GFN1-xTB (tight binding) predicts that rhombohedral Al₅P₄Sb in R3m ((0001) in-plane biaxial strain of +1%) has a volume of 22 Å³ per atom.
SevenNet-0 (machine-learned potential) gives TlInTi2O7 in C2 a volume of 15 Å³ per atom.
PET-OMat-S (machine-learned potential) gives monoclinic Ba₂GeTe₄ in P2₁/m a volume of 40 Å³ per atom.
HSE06 gives MgHg3S4 in C2/m a volume of 22 Å³ per atom.
r2SCAN-L gives BaAg2As2 in I4/mmm a volume of 24 Å³ per atom. When BaAg2As2 (I4/mmm) is measured, the volume is 23.02 Å³/atom (295 K, diffraction).
r²SCAN predicts that hexagonal Mo₂Ru₃Ni in P6̄m2 has a volume of 14 Å³ per atom.
Stillinger-Weber (force field) predicts that hexagonal CdS ([11̄00] axis strained uniaxially by -1.5%) has a volume of 25 Å³ per atom. In the lab, unstrained CdS (P63mc) shows a volume of 25.12 Å³/atom (diffraction).
PBEsol gives Sc2Zn in Cmcm a volume of 20 Å³ per atom.
SevenNet-0 (machine-learned potential) predicts that cubic CsKTa₂O₆ in Fm3̄m has a volume of 14 Å³ per atom.
r²SCAN predicts that tetragonal TaTi₂Ru in P4/mmm has a volume of 16 Å³ per atom.
r2SCAN+D3(BJ)-ATM gives trigonal Mg₄SiGeO₈ in P3m1 a volume of 11 Å³ per atom.
OFR2 predicts that trigonal In₇Pb₂ in P3̄1m has a volume of 27 Å³ per atom.
HSE06 predicts that monoclinic InGa₃Al₂P₆ in Cm has a volume of 21 Å³ per atom.
PET-MAD-S 1.6+D3(BJ) (machine-learned potential) gives rhombohedral Sr₂NH in R3m a volume of 20 Å³ per atom.
LAK predicts that rhombohedral MgZnO₂ in R3m has a volume of 12 Å³ per atom.
PBEsol predicts that Be3ZnSe4 in P-43m (at 2.5 GPa) has a volume of 18 Å³ per atom.
PBEsol predicts that monoclinic AgSbS in C2/m (at a pressure of 3 GPa) has a volume of 21 Å³ per atom.
MACE-MPA-0 (machine-learned potential) gives cubic BaLaPt₄ in F4̄3m a volume of 21 Å³ per atom.
HSE12 gives MoGe in P213 a volume of 15 Å³ per atom.
r²SCAN gives In4AsP3 in Pm-3m a volume of 21 Å³ per atom.
r²SCAN predicts that tetragonal MgS in P4₂/mnm ((110) in-plane biaxial strain of -1%) has a volume of 23 Å³ per atom. In experiments on unstrained MgS (Fm-3m), the volume is 17.61 Å³/atom (diffraction).
HSE06+D3(BJ) gives rhombohedral CdGa₂Te₄ in R3̄m a volume of 30 Å³ per atom. In experiments on CdGa2Te4 (I-4), the volume is 31.32 Å³/atom (diffraction).
SOGGA predicts that rhombohedral In₄GaP₃Sb₂ in R3m ((112̄0) in-plane biaxial strain of +0.8%) has a volume of 28 Å³ per atom.
PBEsol predicts that tetragonal Ti₃RhCo₂ in P4/mmm has a volume of 13 Å³ per atom.